DFT results

orthorhombic BaCaCdSb2 in Cmc2_1, no. 36 | PET-OMat-S (machine-learned potential) | formation energy -0.87 eV per atom
hexagonal Ca3AuIn3Si2 in P-62m, no. 189 | r²SCAN | formation energy -0.59 eV per atom
monoclinic Sc3RhGaAl2SnGe in Pm, no. 6 | N12 (remark: doubtful: it includes the strain energy of another functional's geometry) | formation energy -0.82 eV per atom
monoclinic SbAsO3 in P2_1/c, no. 14 | TM (remark: doubtful: it includes the strain energy of another functional's geometry) | formation energy -1.36 eV per atom
monoclinic Ta3WCu4Al4 in Cm, no. 8 | r2SCAN-L (remark: doubtful: it includes the strain energy of another functional's geometry) | formation energy -0.25 eV per atom
TaCo5 in Cmmm | LDA (remark: doubtful: it includes the strain energy of another functional's geometry) | formation energy -0.11 eV per atom
tetragonal Hf2NbGe2 in P4/mbm, no. 127 | HSE06 | formation energy -0.78 eV per atom
tetragonal Ta3Mo4Cr in P4/mmm, no. 123 | SevenNet-0 (machine-learned potential) | formation energy -0.18 eV per atom
trigonal Y3ScC2Se2 in P3m1, no. 156 | PBEsol | formation energy -1.21 eV per atom
tetragonal Ba2In5AlGa2 in P-4m2, no. 115 | PBEsol | formation energy -0.39 eV per atom
tetragonal InGaAs2 in I-42m, no. 121 | LDA (remark: doubtful: it includes the strain energy of another functional's geometry) | formation energy -0.24 eV per atom
monoclinic Co2Ru4Ni6Cu3 in C2/m, no. 12 | PET-OMat-S (machine-learned potential) | formation energy 0.07 eV per atom
SrCa2Te3 in P-3m1 | PET-OMAD-S (machine-learned potential) | formation energy -1.68 eV per atom
orthorhombic silver gallium diselenide | r²SCAN | formation energy -0.54 eV per atom [observed: AgGaSe2 (I-42d): formation enthalpy = -0.6203 eV/atom (298 K, EMF)]
monoclinic Cu2Sb2Se5 in C2/m, no. 12 | rVV10 | formation energy -0.12 eV per atom
monoclinic SrCa3Zn4O8 in Pm, no. 6 | PBEsol | formation energy -2.22 eV per atom
hexagonal CaZnGe in P6_3/mmc, no. 194 | HSE06 (remark: doubtful: it includes the strain energy of another functional's geometry) | formation energy -0.56 eV per atom
MgCdZnSeS2 in C2 | r²SCAN (remark: doubtful: it includes the strain energy of another functional's geometry) | formation energy -1.10 eV per atom
LiNbO3-type magnesium metatitanate in R3c, no. 161 | AM05 | formation energy -2.91 eV per atom [observed: MgTiO3 (R-3): formation enthalpy = -1570 kJ/mol (298 K, Kubaschewski's thermochemical tables)]
Au5Cu in Cmmm | PBEsol | formation energy -0.02 eV per atom
orthorhombic Pd6NiIn5 in Immm, no. 71 | LDA (remark: doubtful: it includes the strain energy of another functional's geometry) | formation energy -0.40 eV per atom
rhombohedral Mn2FePd3Ni3 in R32, no. 155 | r²SCAN (remark: not the ground state) | formation energy -0.09 eV per atom
rhombohedral Sc4Ti2Zn7 in R3m, no. 160 | MACE-MPA-0 (machine-learned potential) | formation energy -0.19 eV per atom
orthorhombic BaPbSr2Hf2S8 in Amm2, no. 38 | PET-OMat-S (machine-learned potential) | formation energy -1.60 eV per atom